Computed values

Crystal, Symmetry, Case, Functional, Remark, Result, experimental value
RbMnTe2, I-4m2, under biaxial strain of -1.5% in the (001) plane, LDA, doubtful, energy relative to the unstrained cell 0.287 meV/atom, -
HfZrTi2W8, P3m1, -1.2% biaxial strain in the (0001) plane, LDA, -, density of states within about 0.4 eV of the Fermi level 0.609 states/eV per atom, -
distrontium cuprate, Immm, under biaxial strain of +1.5% in the (001) plane, AM05, -, density of states within about 0.2 eV of the Fermi level 0.113 states/eV per atom, -
La2Au4AgPb, R-3m, -, MACE-MPA-0 (machine-learned potential), -, volume 24.1 Å³ per atom, -
manganese disulfide, Pnnm, under biaxial strain of +1.5% in the (001) plane, PBE, -, lattice constant a 4.751 Å; lattice constant b 5.646 Å; lattice constant c 3.243 Å; density 4.545 g/cm³; mean distance to the nearest neighbour 2.278 Å; shortest distance from S to its first shell of neighbours 2.278 Å, "unstrained MnS2 (hauerite, Pa-3): density 3.46 g/cm³ (from specific gravity)"
Gd3CeO4, Amm2, at 15 GPa, PBE, -, volume 17.6 Å³ per atom, -
boron phosphide, P-6m2, -, LDA, -, bulk modulus 73 GPa, "BP (zinc blende, F-43m): bulk modulus 173 GPa (elastic measurements)"
BaCdBiF, P4/nmm, "ε_[001] = +1%, uniaxial", r2SCAN, -, theoretical smallest direct gap 0.527 eV, -
ordered Ga0.5Al0.5N, P3m1, "P3m1 ordering, 33% unlike pairs", r2SCAN+D3(BJ), doubtful: it includes the strain energy of another functional's geometry, energy relative to the P3m1 order with 17% unlike pairs 0.629 meV/atom, -
Bi2AlRuO6, R3, -, PBEsol, -, net moment 0.09 μB per atom, -
VPtTe4, P2/m, under biaxial strain of -2% in the (001) plane, LDA, -, net moment 0.26 μB per atom, -
CaCdAsBr, Pmm2, 2 GPa, PET-OMAD-S (machine-learned potential), -, volume 24.0 Å³ per atom, -
CdMnSe2, P3m1, -, PBE+U, -, net moment 1.25 μB per atom, -
SnGe, R-3m, -4.5% biaxial strain in the (11-20) plane, r2SCAN, -, "density of states within about 0.2 eV of the Fermi level 0.167 states/eV per atom; mean Fermi velocity 4.891 10⁵ m/s; energy relative to the unstrained cell 39.67 meV/atom; mean in-plane stress, positive in tension -4.749 GPa", -
Sr2HfSnS6, P-3m1, -, MACE-MPA-0 (machine-learned potential), without LO-TO splitting, top optical phonon 360 cm⁻¹, -
NbMo, Cmmm, under biaxial strain of -2% in the (001) plane, PBE, -, "density of states within about 0.2 eV of the Fermi level 0.624 states/eV per atom; mean Fermi velocity 7.580 10⁵ m/s; energy relative to the unstrained cell 13.27 meV/atom; mean in-plane stress, positive in tension -6.412 GPa", -
Sr2TiSnO6, Fm-3m, -0.5% biaxial strain in the (110) plane, PBE, -, volume 12.9 Å³ per atom, -
ordered In0.5Al0.5P0.5As0.5, Pm, "ε_[010] = +3%, uniaxial", HSE06@PBE, -, theoretical band gap 1.62 eV, -
MnSSe, P2/m, -, rev-vdW-DF2, -, energy of formation -0.57 eV per atom, -
BaPdF4, I4/mcm, -, PBEsol, doubtful, hole mass (harmonic mean over directions) 5.091 m_e, -
Y2Ga2AlN5, R-3m, -, MACE-MPA-0+D3(BJ) (machine-learned potential), -, bulk modulus 197 GPa, -
Au2In6Sn, P-3m1, under biaxial strain of -2.4% in the (0001) plane, PBEsol, -, "mean in-plane stress, positive in tension -2.507 GPa", -
Mg3FeSi2O8, Pmc2_1, under biaxial strain of +2% in the (001) plane, r2SCAN, -, longest distance from Mg to its first shell of neighbours 2.235 Å; strain normal to the (001) plane -1.633 %, -
Sr2HfTiO6, P4/m, -, PBE+U, -, mean electron mass 0.65 electron masses, -